cubic europium titanate was studied in PBE, where its volume per atom equals 12.1 Å³/atom. Measurements on EuTiO3 (Pm-3m) find a volume of 11.91 Å³/atom (diffraction).
Within vdW-DF-cx, SiGe5N8 in Pm, #6 (uniaxial strain ε = -0.75% along [001]) is found to have a calculated electronic band gap of 2.58 eV.